Computed values

formula & space group & system & method & remark & result & experiment \\
\hline
tantalum disulfide (TaS$_{2}$) & - & S-site As in a sheet, +1% in-plane biaxial strain, 1 in 24 substituted & PBE & - & work function 5.91 eV & - \\
Sn$_{4}$S$_{6}$TeSe & R3m & - & r²SCAN+rVV10 & doubtful: it includes the strain energy of another functional's geometry & energy of mixing from Sn2S3Se and Sn2S3Te in the R-3m structure 4.257 meV/atom & - \\
WCoAl(0001) surface & P3$_{1}$12 & 10.7 Å thick & PBE & - & work function 4.52 eV & - \\
Ag$_{3}$Pt & Pm$\bar{3}$m & - & PET-OMAD-S (machine-learned potential) & - & volume 16.1 Å³ per atom & - \\
face-centered cubic cadmium & - & - & SCAN & - & density of states within about 0.2 eV of the Fermi level 0.379 states/eV per atom & - \\
TiPtSe$_{2}$Te$_{2}$ & Cm & sheet, 2 layers thick & LDA & doubtful & electron affinity 4.95 eV & - \\
KSnAs & P63mc & (10-10) surface, 7.1 Å film & PBEsol & - & calculated band gap 0.44 eV & bulk KSnAs (P63mc): optical gap = 0.65 eV (from a Tauc plot for an indirect gap, at an unstated temperature, by diffuse reflectance) \\
SnGeSiN$_{4}$ & Imma & Ge-site Ga, 1 in every 4 substituted & PBE0 & - & calculated widest gap near the Fermi level 2.493 eV; calculated gap between filled and empty levels 0.000 eV; net spin moment of the cell 1 μB; largest spin moment on one atom 0.116 μB & - \\
AlAs & I-4m2 & Se substituting for As, under -1% of biaxial strain in the (001) plane, 1 in 27 & PBEsol+D3(BJ) & doubtful: it includes the strain energy of another functional's geometry & substitution energy 0.18 eV & - \\
BaAgAs & P6$_{3}$/mmc & - & HSE06+D3(BJ) & - & calculated smallest direct gap 0.647 eV & - \\
Sr$_{4}$PdPb(1 0 0) surface & Pmn2$_{1}$ & 5.3 Å thick & PBE & - & surface energy 0.32 J/m² & - \\
β-beryllium oxide & - & O-site N, 12.5% N doping & TPSS & - & net spin moment of the cell 1 μB; largest spin moment on one atom 0.473 μB & - \\
NaLi2Ag2F5 & Imm2 & - & HSE06@PBE & - & calculated band gap 2.77 eV & - \\
TaNbO3Se & P31m & - & vdW-DF-C09 & doubtful: it includes the strain energy of another functional's geometry & formation energy -2.06 eV per atom & - \\
Y$_{2}$CH$_{2}$(11$\bar{2}$0) surface & P$\bar{3}$m1 & 7.3 Å thick & PET-OMAD-S (machine-learned potential) & - & surface energy 1.57 J/m² & - \\
cristobalite-like germanium diselenide(1 1 0) surface & I$\bar{4}$2d & 8.2 Å thick & PBEsol & - & mean distance to the nearest neighbour 2.298 Å; distance between the film's outermost nuclei 8.004 Å; shortest distance between two atoms 2.165 Å & - \\
Pt$_{2}$S$_{2}$SeTe & P3m1 & sheet, 2 layers thick & LDA & doubtful & work function 5.50 eV & - \\
Ta$_{2}$NbB$_{2}$ & P4/mbm & - & rSCAN & doubtful: it includes the strain energy of another functional's geometry & energy of mixing from Nb3B2 and Ta3B2 in the P4/mbm structure 3.363 meV/atom & - \\
Nb6AlAs & Pm-3 & Ge substituting for As, 1 in 4 & SevenNet-0 (machine-learned potential) & - & substitution energy 0.31 eV & - \\
TiVSiGe & Pmm2 & Si-site In, 25% In doping & LDA & - & density of states within about 0.4 eV of the Fermi level 0.751 states/eV per atom & - \\
PbCdI4 & P2/m & - & PBE+D3(BJ) & - & lowest optical phonon at the zone centre (negative if imaginary) 33.29 cm⁻¹ & - \\
Heusler VMn$_{2}$Al(1 1 0) surface & - & 6.1 Å thick & r²SCAN & doubtful & surface energy 1.95 J/m² & - \\
HfZr$_{2}$NbN$_{4}$ & P$\bar{6}$m2 & N-site O (next to 3 Nb and 3 Zr), 1 in every 16 substituted & PBE & - & density of states within about 0.4 eV of the Fermi level 0.331 states/eV per atom & - \\
stishovite (silica) & - & (1 1 0) facet, 9.0 Å thick & PBE & - & electron affinity 4.16 eV & SiO2 (amorphous): electron affinity = 0.9 eV (298 K) \\